We ran r2SCAN on Be$_2$LaRh$_2$ (No. 139) and found that its atomic volume is 16 Å³ per atom.
We ran r2SCAN+U on FeMnNa$_2$O$_4$ (No. 10) and found that its atomic volume is 11 Å³ per atom.
When monoclinic ZrO2 (P21/c) is calculated with r2SCAN, the atomic volume is 12 Å³ per atom. In experiments on ZrO2 (P21/c), the volume is 11.72 Å³/atom (diffraction).
When HoPt$_2$Si (No. 62) is calculated with PBE, the atomic volume is 18 Å³ per atom.